{"compound": "(010)-oriented TiTaMo₄ surface", "space_group": "#65", "system": "9.5 Å slab", "method": "r²SCAN+SOC", "remark": "doubtful: it includes the strain energy of another functional's geometry", "surface energy per unit area [J/m^2]": 4.10}
{"compound": "(100)-oriented TiNb₃C₂N₂ surface", "space_group": "#139", "system": "4.4 Å slab", "method": "HSE", "theoretical E_gap [eV]": 0.00}
{"compound": "Mn₂CoAl", "space_group": "#216", "system": "Ga(Mn) center (next to 4 Co and 4 Mn), 1 out of 16", "method": "PBEsol+DMFT", "max. long-lived d moment (PM state) [μB]": 3.245, "max. instantaneous d moment [μB]": 3.474}
{"compound": "MgAg₂SnSe₄", "space_group": "#121", "system": "Bi(Sn) center, 1 out of 4", "method": "r²SCAN", "lattice parameter along the a axis [Å]": 5.969, "lattice parameter c [Å]": 12.46, "⟨d⟩ from the doped site to its 4 NNs [Å]": 2.748, "change in average atomic volume [%]": 1.130}
{"compound": "1T-TiS2", "space_group": "P-3m1", "system": "Ni substituting for Ti, 1 in 9", "method": "r²SCAN", "theoretical HOMO-LUMO energy gap ΔEHL [eV]": 0.109}
{"compound": "Ca₅Au₂", "space_group": "#15", "method": "PET-MAD-S 1.6 (machine-learned potential)", "cell volume per atom [Å³ per atom]": 31.6, "experimental value": "volume = 31.50 Å³/atom (diffraction)"}
{"compound": "protactinium dioxide", "space_group": "#225", "method": "r²SCAN+D4", "E_form [eV per atom]": -3.88}
{"compound": "BaPdNiGa", "space_group": "R3m", "system": "(11-20) surface, 6.4 Å film", "method": "GGA-PBEsol", "work function [eV]": 3.22}